* Ti3CrIn2C2 (space group P3m1): r²SCAN with spin–orbit coupling magnetic anisotropy constant 0.080 MJ/m³, magnetic anisotropy energy 0.059 meV per magnetic atom
* alpha-MnS (space group Fm-3m): r2SCAN Neel temperature 176 K, mean field temperature 248 K, Curie Weiss temperature -453 K, magnon bandwidth 31 meV, fastest magnon speed 14 km/s [measured: Néel temperature 165 K (f.c.c., weighted mean of several measurement methods), Curie-Weiss temperature -465 K]